Computed values

LiAlC2O6 (space group R-3) by PBEsol => VRH shear modulus G 54.65 GPa, E_Hill 134.7 GPa, elastic stiffness c11 258.5 GPa, elastic stiffness c12 43.58 GPa, elastic stiffness c13 21.19 GPa
InGa2AlP4 (space group P-4m2), +0.5% biaxial strain in the (001) plane by optB86b-vdW => volume per atom 21.9 A^3/atom
Y2AgSn intermetallic (space group Amm2) by HSE03 (remark: without LO-TO splitting) => highest optical phonon frequency at Γ 171 cm⁻¹
ZrPtNiGa (space group P-6m2) by PBEsol => volume per atom 15.6 A^3/atom
RuTiAl intermetallic (space group I4mm) by PBEsol+SOC => total magnetic moment per atom 0.25 Bohr magnetons per atom
Ag2B2SSe3 (space group C2) by r2SCAN+D3(BJ)-ATM => m_e* 0.30 m₀
MgRhPdZn intermetallic (space group F-43m) by PET-MAD-S 1.6 (machine-learned potential) => aggregate compressional wave velocity V_P 5.040 km s⁻¹, polycrystalline transverse sound velocity 2.745 km s⁻¹, Debye temperature from elastic constants 376.4 K
Ta5Pt2 (space group I4/mmm) by HSE06 => lowest optical phonon frequency at Γ (imaginary shown as negative) 68.29 cm⁻¹
MoNiAl2 (space group Fm-3m) by PBEsol => lowest optical phonon frequency at Γ (imaginary shown as negative) 184.5 cm⁻¹, λ_ep 0.757, electronic MFP λ_e (T = 300 K) 2.821 nm
CdGe2O5 (space group C2/c) by optB88-vdW => m_e* 0.24 m₀
TlVOBr3Cl (space group P1) by rVV10 => harmonic mean of the directional hole effective masses 0.550 m₀, VRH shear modulus G 11.82 GPa, E_Hill 29.84 GPa, Voigt-Reuss-Hill Poisson ratio ν_VRH 0.262
TaNi intermetallic (space group P21/m) by HSE06 => calculated VBM–CBM gap 0.00 eV
TiMoN2 (titanium molybdenum nitride) (space group P-6) by r2SCAN-L => volume per atom 10.5 A^3/atom
In5NAs3Sb (space group R3m) by r2SCAN => average DOS within approximately ±0.2 eV of the Fermi level 0.084 states/eV per atom
BIn3N3P (space group Amm2) by PET-OMat-S (machine-learned potential) => volume per atom 15.1 A^3/atom
Hf3ZnAl2 intermetallic (space group P4/mmm) by r2SCAN => volume per atom 18.3 A^3/atom
MoGe (molybdenum germanide) (space group Cmcm), fixed MoSi cell by r2SCAN => room-temperature resistivity 20.9 micro-ohm cm
LiBaSeH (space group P4/nmm) by LDA (remark: without LO-TO splitting) => highest optical phonon frequency at Γ 644 cm⁻¹
1T-GeTe2 by LDA => volume per atom 26.0 A^3/atom
Nb2CSeTe (space group Cm) by HSE06+D3(BJ) => average DOS within approximately ±0.4 eV of the Fermi level 0.164 states/eV per atom
Ti3Ir2CoAl3 intermetallic (space group P-62m) by r2SCAN+rVV10 => volume per atom 14.5 A^3/atom
InAl3Sb4 (space group Pmm2) by r2SCAN+D4 => lowest optical phonon frequency at Γ (imaginary shown as negative) 47.93 cm⁻¹, mean high-frequency relative permittivity 11.01, n_∞ (orientational average) 3.318
MgBeGe2As4 (space group I-4) by optPBE-vdW => volume per atom 23.2 A^3/atom
NaGaSe2 (sodium gallium selenide) (space group P-3m1) by LDA (VWN) => harmonic mean of the directional hole effective masses 0.437 m₀
K2CdGeS4 (space group C2) by r2SCAN => harmonic mean of the directional hole effective masses 1.053 m₀
Sn3Mg3Se5Te (space group P3m1) by HSE06 => calculated VBM–CBM gap 1.23 eV
α-Bi2Te3, [11-20] axis strained uniaxially by -3% by r2SCAN+rVV10 => volume per atom 34.6 A^3/atom; vs measured: unstrained Bi2Te3 (R-3m): volume = 33.95 Å³/atom (diffraction)
TaWN2 (tantalum tungsten nitride) (space group P-6) by r2SCAN => lattice parameter a 5.173 Å, cell length c 5.782 Å, density 14.60 g cm⁻³, average distance from each atom to its closest neighbor 2.058 Å
TaFeNi2 intermetallic (space group I4/mmm) by BEEF-vdW => volume per atom 12.7 A^3/atom
Ti2Ga intermetallic (space group I4/mmm) by PET-OMAD-S (machine-learned potential) => volume per atom 15.8 A^3/atom; vs measured: Ti2Ga (P63/mmc): volume = 16.15 Å³/atom (diffraction)
Cu2ZnSnS4 (copper zinc tin sulfide) (space group I-4), biaxially strained by +2.4% in the (001) plane, cell otherwise fixed by HSE06 => calculated minimum vertical band gap 1.159 eV
CuCd2AlSe4 (copper cadmium aluminum selenide) (space group I-42m) by HSE06 => calculated minimum vertical band gap 1.762 eV